| crystal | symmetry | system | method | remark | result | experiment |
|---|---|---|---|---|---|---|
| Mg4RhPd2Ag | R-3m | neutral Rh vacancy, 32-atom cell, from the pure elements | r2SCAN | - | formation energy 1.0 eV | - |
| AgAlS2 | P3m1 | Te substituting for Ag, 1 in 9 | r2SCAN | - | lattice constant a 3.528 Å; lattice constant c 7.005 Å; mean distance from the doped site to its 4 nearest neighbours 2.923 Å; change in volume per atom 2.903 % | - |
| Ga$_2$RhSc$_3$ | P4/mmm | - | optB88-vdW | - | density of states within about 0.2 eV of the Fermi level 0.527 states/eV per atom | - |
| Zr6MnSn2 | P-62m | - | HISS | - | calculated band gap 0.0 eV | - |
| BaSr$_3$Zn$_2$ | P4mm | (110) surface, 8.3 Å film | PET-OMat-S (machine-learned potential) | - | surface energy 0.3 J/m2 | - |
| As$_2$Nb$_3$P | Imm2 | neutral vacant niobium site ($\mathrm{Va_{Nb}}$) (site 2 of 4), 36-atom cell | r2SCAN | - | density of states within about 0.4 eV of the Fermi level 0.429 states/eV per atom | - |
| CsRbSbTl | Imm2 | (010) surface, 12.4 Å film | HSEsol | - | calculated band gap 0.6 eV | - |
| CrMo3B4 | Cm | - | PET-OMat-S (machine-learned potential) | - | transverse speed of sound in a polycrystal 4.662 km/s; elastic Debye temperature 716.5 K | - |
| La3YO6 | R-3 | Zr substituting for La, 1 in 12 | r2SCAN+D3(BJ) | - | net spin moment of the cell 1 μB; largest spin moment on one atom 0.056 μB | - |
| Hf$_2$S$_7$SeZr$_2$ | P3m1 | substitutional bromine impurity at the sulfur site ($\mathrm{Br_{S}}$) (site 1 of 7), 1 in 28 | r2SCAN+D3(BJ)-ATM | doubtful | calculated widest gap near the Fermi level 0.512 eV | - |
| GaPt$_8$ | I4/mmm | substitutional iridium impurity at the platinum site ($\mathrm{Ir_{Pt}}$) (next to 2 Ga and 10 Pt), 1 in 24 | r2SCAN+SOC | - | density of states within about 0.4 eV of the Fermi level 0.910 states/eV per atom | - |
| HfPtSe$_2$Te$_2$ | - | neutral platinum antisite on the hafnium site ($\mathrm{Pt_{Hf}}$) in a sheet, 36-atom cell, from the pure elements | r2SCAN+SOC | doubtful: it includes the strain energy of another functional's geometry | formation energy 2.5 eV | - |
| Al$_3$CuGe$_2$Y$_3$ | P31m | neutral aluminum antisite on the germanium site ($\mathrm{Al_{Ge}}$), 27-atom cell | PBEsol | - | density of states within about 0.4 eV of the Fermi level 0.429 states/eV per atom | - |
| CaTl2O4 | Cmcm | Cd substituting for Ca, 1 in 6 | HSE06 | - | lattice constant a 3.315 Å; lattice constant b 11.02 Å; lattice constant c 10.50 Å; mean distance from the doped site to its 6 nearest neighbours 2.415 Å; change in volume per atom -0.319 % | - |
| Au3InSnBi | R3 | neutral Au vacancy, 24-atom cell, from the pure elements | PBEsol | - | formation energy 0.5 eV | - |
| Mg4Pt2GaSi | P-6m2 | (11-20) surface, 6.5 Å film | r2SCAN+SOC | - | density of states within about 0.2 eV of the Fermi level 0.449 states/eV per atom | - |
| Cu$_6$InSn | P$\bar{6}$m2 | - | PBEsol | without LO-TO splitting | highest zone-center phonon frequency 228 cm-1 | - |
| LiMnCl3 | R-3 | - | SevenNet-0 (machine-learned potential) | - | elastic constant C44 2.75 GPa; highest zone-centre vibration of the computed cell 231.7 cm⁻¹; Poisson's ratio (Hill average) 0.356; longitudinal speed of sound in a polycrystal 3.116 km/s; transverse speed of sound in a polycrystal 1.475 km/s; elastic Debye temperature 178.7 K | - |
| Cl$_4$Cu$_3$Li | I$\bar{4}$2m | - | r2SCAN | - | onset of strong absorption (10 per μm) 4.038 eV; reflectance at 589 nm 11.60 %; refractive index at 589 nm 2.028; extinction coefficient at 589 nm 0.084; refractive index at 193 nm 2.239; extinction coefficient at 193 nm 0.652 | - |
| AgCu$_2$PSe$_4$ | I$\bar{4}$2m | - | PBEsol | - | formation energy -0.1 eV/atom | - |
| PbFCl-type CaHCl | P4/nmm | Na substituting for Ca, 1 in 8 | MS-PBEl | - | net spin moment of the cell 1 μB; largest spin moment on one atom 0.057 μB | - |
| bismuth selenide bromide | P3m1 | two-dimensional structure, 1 layer | HLE17 | - | calculated band gap 2.2 eV | bulk BiSeBr (Pnma): optical gap 1.54 eV (light polarised E perpendicular to c) |
| tetragonal SrTiO3 | I4/mcm | Mg substituting for Ti, 1 in 8 | r2SCAN | - | lattice constant a 5.544 Å; lattice constant c 7.847 Å; mean distance from the doped site to its 6 nearest neighbours 2.034 Å; change in volume per atom 1.200 % | - |
| CuF$_3$Tl | I4/mcm | (100) surface, 11.9 Å film | PBEsol | - | density of states within about 0.2 eV of the Fermi level 0.259 states/eV per atom | - |
| NbRh$_5$ | Cmmm | - | PBEsol | - | lowest optical phonon at the zone centre (negative if imaginary) 152.8 cm⁻¹ | - |
| Mo$_2$PtTi$_3$ | Cmmm | (010) surface, 19.9 Å film | r2SCAN | - | mean distance to the nearest neighbour 2.675 Å; distance between the film's outermost nuclei 17.78 Å; shortest distance between two atoms 2.611 Å | - |
| S$_7$Se$_3$W$_5$ | - | two-dimensional structure | r2SCAN | - | calculated widest gap near the Fermi level 1.834 eV; calculated gap between filled and empty levels 1.834 eV | - |
| CrV$_5$W$_2$ | I4/mmm | (100) surface, 10.6 Å film | HSE06 | - | work function 5.0 eV | - |
| cadmium monosulfide | P4$_2$/mnm | (110) surface, 17.5 Å film | PBEsol | - | surface energy 1.1 J/m2 | - |
| Hf8C2N3 | C2/m | - | optPBE-vdW | - | density of states within about 0.4 eV of the Fermi level 0.445 states/eV per atom | - |
| Cu$_3$In | I4/mmm | (100) surface, 7.6 Å film | HSE06 | doubtful: it includes the strain energy of another functional's geometry | surface energy 1.1 J/m2 | - |
| Ag$_2$O$_4$SiZn | I$\bar{4}$ | - | MACE-MPA-0+D3(BJ) (machine-learned potential) | - | volume 13 Å³/atom | Ag2O4SiZn (Pc): volume 12.98 Å³/atom (diffraction) |